{"compound": "UO2Br2 (0001) surface", "space_group": "R-3m, No. 166", "method": "r2SCAN+rVV10", "ionization potential (IP) [eV]": 8.06}
{"compound": "Pd Σ11(113) GB with B and Y solutes", "method": "PBE", "grain boundary energy [J m⁻²]": 0.014, "embrittlement potency [eV per solute]": -0.051, "ΔE_seg of the most weakly bound solute [eV]": -0.256, "grain boundary excess volume per unit area [Å]": 0.825}
{"compound": "InTi2B2", "space_group": "P-6m2, No. 187", "system": "face: (0 0 1)", "method": "PBE, with faces that PET-OMat relaxed and DFT didn't", "E_form (5 nm NP, MLFF-only slab relaxation) [eV/atom]": -0.555}
{"compound": "Y2Ni2I", "space_group": "P63/mmc", "method": "r²SCAN", "remark": "the magnetic order is undecided", "largest atomic magnetic moment [Bohr magnetons]": 0.10, "μ_0M [T]": 0.01, "unsigned degree of spin polarisation at E_F [%]": 24, "energy of the lowest non-ferromagnetic order relative to the ferromagnetic state [meV per magnetic atom]": 1}
{"compound": "AlIr2Si (001) surface", "space_group": "I4/mmm, No. 139", "method": "r²SCAN", "surface energy σ [J m⁻²]": 1.55}
{"compound": "Al Σ5(210) grain boundary co-doped with Cu and Sc", "method": "PBE", "grain boundary energy [J m⁻²]": -0.007, "solute segregation energy ΔE_seg [eV per solute]": -0.620, "ΔE_seg of the most weakly bound solute [eV]": -0.636, "grain boundary excess volume per unit area [Å]": 1.07}
{"compound": "WS2:Ti (25% MoS2, [Ti] = 10^17.5 cm⁻³, growth temperature 1025 °C, anion share 1)", "method": "VASP (PBEsol)", "remark": "an upper limit", "decimal logarithm of the compensation charge density in cm⁻³": 12}
{"compound": "ThTe2 (011) surface", "space_group": "Immm, No. 71", "method": "r2SCAN+rVV10", "surface energy σ [J m⁻²]": 0.40}
{"compound": "MnBa2H7", "space_group": "Imm2, No. 44", "method": "HSE06", "calculated band gap [eV]": 2.68}
{"compound": "LaPdSi3", "space_group": "I4mm", "system": "(100) surface", "method": "RPBE", "remark": "on (100), nearest to Si", "dissociative chemisorption energy of H2 with fragments on neighbouring sites at the RPBE level [eV]": 0.25}
{"compound": "antifluorite Rh2P", "method": "r²SCAN", "volume [Å³ per atom]": 13.9, "expt.": "volume = 13.90 Å³/atom (diffraction)"}
{"compound": "GaZn2Se3Cl", "space_group": "P1, No. 1", "method": "LDA", "volume [Å³ per atom]": 22.8}